First-principles data

* trigonal TiTa₂NbCo₈ (space group No. 156): revTPSS net magnetic moment μ 0.36 Bohr magnetons per atom
* cubic ordered In₀.₂₅Ga₀.₇₅Sb (space group No. 215), -0.75% (111) biaxial strain: MACE-MPA-0 (machine-learned potential) E_strain 1.132 meV per atom, ⟨σ∥⟩ (tension positive) -0.779 GPa
* BaPbZr2S6 (space group P4/mmm): DFT (PBEsol) formation energy per atom -1.38 eV per atom
* monoclinic ordered GeS₀.₅Se₀.₅ (space group No. 6), +2% (001) biaxial strain: r2SCAN+rVV10 length of lattice vector a 4.578 Å, lattice constant b 7.566 Å, unit-cell parameter c 10.70 Å, density 4.596 g/cm3, average nearest-neighbor distance ⟨dNN⟩ 2.470 Å, minimum distance from S to its nearest neighbors 2.417 Å
* rock-salt NbC (space group Fm-3m): DFT (PBEsol) mean atomic volume 11.0 Å³ per atom [measured: volume = 11.16 Å³/atom (diffraction)]
* cubic NaBaHfBiO₆ (space group No. 216), uniaxial strain ε = -2.25% along [110]: DFT (PBE) computed Eg (direct) 1.298 eV
* trigonal AlSbO₄ (space group No. 152), at 6 gigapascals: DFT (PBE) length of lattice vector a 4.885 Å, unit-cell parameter c 11.61 Å, density 4.419 g/cm3, average nearest-neighbor distance ⟨dNN⟩ 1.782 Å, minimum distance from Sb to its nearest neighbors 1.885 Å, distance from Sb to its farthest first-shell neighbor 1.897 Å
* monoclinic ordered Ge₀.₇₅Si₀.₂₅O₂ (space group No. 5), +2% biaxial strain in (001), no Poisson relaxation: r2SCAN meta-GGA computed bandgap energy 4.45 eV
* black As, at 2 gigapascals: DFT-LDA density of states within about 0.2 eV of the Fermi energy 0.126 states/eV per atom
* trigonal ordered Ta₀.₂₅Nb₀.₇₅SSe (space group No. 156): PBE+D3(BJ) (remark: doubtful) density of states within about 0.4 eV of the Fermi energy 0.686 states/eV per atom
* tetragonal IrCo₂Ni (space group No. 123), at 4 gigapascals: DFT (PBEsol) computed bandgap energy 0.00 eV
* rhombohedral HfNb₃O₈ (space group No. 166): DFT (PBE) computed bandgap energy 0.00 eV
* orthorhombic Co₂NiCu (space group No. 25), -2.4% (001) biaxial strain: EAM (force field) E_strain 11.65 meV per atom, ⟨σ∥⟩ (tension positive) -7.063 GPa
* monoclinic HfPtSe₄ (space group No. 12), keeping the TiPtSe₄ lattice: r2SCAN+rVV10 average nearest-neighbor distance ⟨dNN⟩ 2.554 Å, ⟨d⟩ from the Hf site to its 6 NNs 2.638 Å
* orthorhombic TaAl₂ (space group No. 65): DFT-LDA mean atomic volume 15.5 Å³ per atom
* monoclinic Al₃As₂PO₁₂ (space group No. 5), uniaxial strain ε = -0.8% along [001]: DFT (PBE) average electron effective mass 0.65 m₀
* SbVBi2I2 (space group P-6m2), on the lattice of SbTaBi2I2: DFT-LDA net magnetic moment μ 0.30 Bohr magnetons per atom
* trigonal Au₃InSn₄ (space group No. 164): DFT-LDA mean atomic volume 23.6 Å³ per atom
* c-BP, uniaxial strain ε = -2% along [110]: PBE+D3(BJ) computed Eg (direct) 3.120 eV [measured: BP (F-43m): smallest direct gap = 4.25 eV (film, photo- and electroreflectance)]
* tetragonal MgNb₂O₆ (space group No. 136): DFT (PBE) formation energy per atom -2.71 eV per atom [measured: MgNb2O6 (Pbcn): formation enthalpy = -2576 kJ/mol (powder, DSC heat of reaction of MgO with Nb2O5)]
* TiTaW2N4 (space group P3m1): DFT (PBE) formation energy per atom -0.55 eV per atom
* orthorhombic ScPb₂NbO₆ (space group No. 25), uniaxial strain ε = +1.6% along [010]: MACE-MPA-0 (machine-learned potential) E_strain 1.654 meV per atom, stress along the uniaxial loading direction (positive for tension) 2.292 GPa
* NbVO5 (space group Cm): DFT (PBEsol) length of lattice vector a 12.28 Å, lattice constant b 3.699 Å, unit-cell parameter c 3.999 Å, density 4.093 g/cm3, average nearest-neighbor distance ⟨dNN⟩ 1.765 Å, angle β between the conventional lattice vectors a and c 90.80 degrees
* monoclinic ordered Mg₀.₄Zn₀.₆Se (space group No. 8), keeping the Mg₂Zn₃S₅ lattice: DFT (PBE) average nearest-neighbor distance ⟨dNN⟩ 2.385 Å, ⟨d⟩ from the Se site to its 4 NNs 2.403 Å